DFT results

| crystal | space group | theory | result | lab value |
|---|---|---|---|---|
| WK₂O₄ | P3̄m1, #164 | r2SCAN meta-GGA | volume per atom 19.0 Å^3/atom | WK2O4 (C2/m): volume 18.36 Å³/atom (diffraction) |
| NiLa₄LiO₈ | Cmmm, #65 | PBEsol+DMFT at 600 K, paramagnetic | maximum instantaneous local moment along a single axis (DMFT) 1.32 Bohr magnetons; maximum persistent local magnetic moment along one axis in the paramagnetic state (DMFT) 1.0 Bohr magnetons; paramagnetic DFT+DMFT gap 1.4 eV | - |
| NiZnAc₂O₅ | Ima2, #46 | r2SCAN+U | formation energy per atom -2.71 eV/atom | - |
| Mn₂NiO₄ | Imma, #74 | r2SCAN+U | formation energy per atom -1.73 eV/atom | - |
| BeZr6Cl12 | R-3 | r2SCAN+rVV10 | magnetic moment 0.00 Bohr magnetons per atom | - |
| WZnO₄ | P2/c, #13 | DD-r2SCANH with spin-orbit coupling | calculated Eg 5.04 eV | - |
| FeCuKS₂ | I4̄m2, #119 | r2SCAN meta-GGA | volume per atom 19.8 Å^3/atom | - |
| SnFr₃Br₅ | P6₃/mcm, #193 | r2SCAN+rVV10 | magnetic moment 0.00 Bohr magnetons per atom | - |
| ZrGeTe | Pnma, #62 | r2SCAN meta-GGA | formation energy per atom -0.81 eV/atom | - |
| SnPbO₃ | Imma, #74 | r2SCAN meta-GGA | calculated Eg 2.22 eV | SnPbO3 (Fd-3m): band gap 2.8 eV (powder, UV-vis diffuse reflectance) |
| AlNaK₂H₅ | Pmm2, #25 | r2SCAN meta-GGA | calculated Eg 0.48 eV | - |
| Au₂SrO₂ | I4₁/amd, #141 | HSE06 hybrid DFT | calculated minimum vertical gap between the valence and conduction bands 2.23 eV | - |
| LiBeAs | F-43m | HSE06, on r2SCAN+rVV10's cells | HSE06 energy gap variation ΔEg upon 1% in-plane stretching -110 meV | - |
| BiPtPd₅Gd | P4/mmm, #123 | r2SCAN meta-GGA | maximum local moment m_max 7.01 Bohr magnetons; magnetic polarization J 0.00 T; absolute spin polarisation at the Fermi level 0.0 %; FM stabilisation energy against the most favourable competing order -2 meV per magnetic atom | - |
| CoB₂O₄ | Pc, #7 | r2SCAN+U | calculated Eg 3.88 eV | - |
| PaSe₂Cl | Pm, #6 | HSE06 hybrid DFT | calculated minimum vertical gap between the valence and conduction bands 1.29 eV | - |